Calculated properties

## filled skutterudite Fe4PrP12
PBEsol, Reuss's bound at 300 K, on the crystal relaxed again in that results
bulk modulus B0: 167 GPa

## orthorhombic lanthanum gallate
vdW-DF2 results
bulk modulus B0: 134 GPa
experiment: bulk modulus = 172 GPa (isothermal equation of state from diffraction to 2.2 GPa)